Calculations on In2Ga2SSe3 [P3m1] (-2% uniaxial strain along [11-20]) with PBEsol yield a calculated band gap of 0.46 eV.
Calculations on ZrHfC2 [R-3m] (under 10 GPa) with PBE yield a calculated band gap of 0.00 eV.
Calculations on GeTiO2Te [I4mm] with r2SCAN yield a calculated band gap of 0.21 eV.
With r²SCAN+rVV10, we obtain for W2SeTe3 [P-3m1] a calculated band gap of 0.59 eV.
Calculations on In2GaAlO6 [P-6m2] (-4.5% biaxial strain in the (0001) plane, other dimensions held) with GW (G0W0 from PBE) yield a calculated band gap of 4.04 eV.
With GW (G0W0 from PBEsol), we obtain for GeSi7 [Cm] (started as Cm) a calculated band gap of 1.00 eV.
With PBEsol, we obtain for wurtzite AlP [P63mc] (biaxially strained by +2% in the (0001) plane) a calculated band gap of 1.66 eV. In the lab, unstrained AlP (phase not stated) shows a band gap of 2.5 eV (at 0 or 4 K).
Calculations on ScLaO3 [P3m1] (at the lattice parameters of LaYO3) with B3LYP yield a calculated band gap of 5.26 eV. In experiments on unstrained ScLaO3 (Pnma), the band gap is 6.0 eV (onset of optical conductivity).
With HSE06@PBE, we obtain for CsCl [Fm-3m] (on the lattice of RbCl) a calculated band gap of 6.22 eV. In the lab, unstrained CsCl (Pm-3m) shows a band gap of 8.3 eV.
With HSE03, we obtain for zinc-blende InSb [F-43m] a calculated band gap of 0.00 eV. In the lab, it shows a band gap of 0.16 eV.
Calculations on SnPbZn2 [Pm] with revPBE yield a calculated band gap of 0.00 eV.
With GLLB-SC, we obtain for NbTaY2O8 [P2] (under 12 GPa) a calculated band gap of 6.15 eV.
Calculations on Si2N2O [Cmc21] (+1.2% [010] uniaxial strain) with r2SCAN yield a calculated band gap of 5.41 eV.
Calculations on AlGaNP [Pmc21] (biaxially strained by -1.5% in the (001) plane) with HSE06@PBE yield a calculated band gap of 0.99 eV.
Calculations on TaNb2C3 [C2/c] with PW91 yield a calculated band gap of 0.00 eV.
Calculations on AlPO4 [I-4] with GLLB-SC yield a calculated band gap of 10.38 eV. Experiment gives AlPO4 (phase not stated) an optical gap of 8.1 eV.
Calculations on NbAlMg2S6 [R3] with PBE yield a calculated band gap of 0.94 eV.
With HSE06@PBE, we obtain for InGa3N4 [P3m1] (-2.4% uniaxial strain along [0001], other dimensions held) a calculated band gap of 1.63 eV. Measurements on In0.25Ga0.75N (alloy, wurtzite, P63mc) find a band gap of 2.71 eV (film, spectroscopic ellipsometry).
Calculations on CoRh [P4/mmm] with PBE yield a calculated band gap of 0.00 eV.
With PBE0@PBE, we obtain for willemite-II Si3N4 [I-43d] (under 12 GPa) a calculated band gap of 6.31 eV. Experiment gives Si3N4 (amorphous) at ambient pressure a band gap of 5.0 eV (approximate value).
Calculations on Sr2In2AlPb [P3m1] (+2.4% uniaxial strain along [1-100]) with LDA yield a calculated band gap of 0.00 eV.
With PBE, we obtain for Sn6Fe3Mo3Zr [Cmm2] a calculated band gap of 0.00 eV.
With HSE06@PBE, we obtain for SiO2 [Cmcm] a calculated band gap of 7.25 eV. Experimentally, SiO2 (phase not stated) has a band gap of 9.0 eV (300 K).
Calculations on hexagonal BN (+1.6% [11-20] uniaxial strain) with rev-vdW-DF2 yield a calculated band gap of 3.43 eV. Experimentally, unstrained BN (hexagonal (α-BN), P63/mmc) has a band gap of 6.0 eV (approximate).